crystal & space group & case & functional & atomic volume [Å3/atom] & measured \\
\hline
Sn4S2Se5Te & P3m1 & - & optPBE-vdW & 27.7 & - \\
L12 VPd3 & - & uniaxial strain ∥ [001]: +3% & MEAM (force field) & 14.6 & unstrained VPd3 (I4/mmm): volume = 14.34 Å³/atom (diffraction) \\
In2Sc3GaN6 & Pm & - & PBEsol & 11.4 & - \\
MnFeAu4Ga2 & P4/mmm & - & r2SCAN & 16.1 & - \\